1. fluorite cadmium(II) fluoride (Fm3̄m): HSE06+D3 (remark: without LO-TO splitting) top optical phonon 312 cm⁻¹ [experiment: highest zone-centre phonon = 315 cm⁻¹ (300 K, Raman scattering)]
2. orthorhombic PdSe2 (Pbca): PET-OMAD, harmonic, on a structure that the potential relaxed and DFT didn't (remark: without LO-TO splitting) top optical phonon 191 cm⁻¹ [experiment: highest zone-centre phonon = 271.5 cm⁻¹ (orthorhombic puckered pentagonal layered, 300 K, Raman)]